{"compound": "BaMn2Bi2", "space_group": "I4/mmm", "system": "at 1.5 GPa", "method": "BEEF-vdW", "volume [Å³ per atom]": 29.1}
{"compound": "BaSnO3", "space_group": "C2/m", "experiment": "BaSnO3 (Pm-3m): refractive index 2.07", "method": "G0W0+BSE", "binding energy of the lowest direct exciton [eV]": 0.544, "energy of the lowest bright exciton [eV]": 3.587, "refractive index at 589 nm with excitons": 1.984}
{"compound": "Cu3In", "space_group": "P63/mmc", "method": "r2SCAN", "resistivity from phonons at 300 K (in the basal plane) [μΩ cm]": 6.110, "resistivity from phonons at 300 K (along c) [μΩ cm]": 4.659, "electron-phonon coupling constant λ": 0.323, "electrons' mean free path at 300 K [nm]": 15.34}
{"compound": "Na3AgCl3Br", "space_group": "Pm-3m", "method": "r2SCAN+D3(BJ)", "volume [Å³ per atom]": 22.2}
{"compound": "Li2CrOF5", "space_group": "Cm", "method": "r2SCAN", "energy of formation [eV per atom]": -2.76}
{"compound": "SrHgIn2Ge", "space_group": "I4mm", "system": "under biaxial strain of -0.8% in the (110) plane", "method": "PBEsol", "volume [Å³ per atom]": 25.8}
{"compound": "NbNi", "space_group": "P4/nmm", "method": "PET-OMat-S (machine-learned potential)", "remark": "without LO-TO splitting", "top optical phonon [cm⁻¹]": 241}
{"compound": "SrPb2Te3", "space_group": "P-3m1", "method": "r2SCAN", "remark": "without LO-TO splitting", "top optical phonon [cm⁻¹]": 137}
{"compound": "CuHg2AlTe4", "space_group": "I-42m", "method": "MACE-MPA-0 (machine-learned potential)", "lowest optical phonon at the zone centre (negative if imaginary) [cm⁻¹]": 32.88}
{"compound": "HfPt", "space_group": "Pmma", "experiment": "HfPt (Pm-3m): volume 16.85 Å³/atom (diffraction)", "method": "PBEsol", "volume [Å³ per atom]": 17.7}
{"compound": "InGaAl2P3As", "space_group": "Cm", "method": "PET-OMat-S (machine-learned potential)", "volume [Å³ per atom]": 22.7}
{"compound": "Na4OBrI", "space_group": "I4mm", "method": "MACE-MPA-0 (machine-learned potential)", "shear modulus (Hill average) [GPa]": 10.61, "Young's modulus (Hill average) [GPa]": 26.49, "elastic constant C11 [GPa]": 43.19, "elastic constant C12 [GPa]": 9.12, "elastic constant C13 [GPa]": 8.37, "elastic constant C33 [GPa]": 25.17}
{"compound": "Nb2MoNi", "space_group": "P4/mmm", "method": "M06-SX", "theoretical band gap [eV]": 0.00}
{"compound": "BaPtWO6", "space_group": "P312", "method": "PET-OMat-S (machine-learned potential)", "lowest optical phonon at the zone centre (negative if imaginary) [cm⁻¹]": 81.95}
{"compound": "V2MoAu", "space_group": "P4/mmm", "method": "r2SCAN+SOC", "density of states within about 0.2 eV of the Fermi level [states/eV per atom]": 1.063, "mean Fermi velocity [10⁵ m/s]": 2.606}
{"compound": "KNaMg2Si4O10F2", "space_group": "C2/m", "system": "ε_[100] = -4.5%, uniaxial", "method": "PBEsol", "energy relative to the unstrained cell [meV/atom]": 15.25, "uniaxial stress, positive in tension [GPa]": -8.601}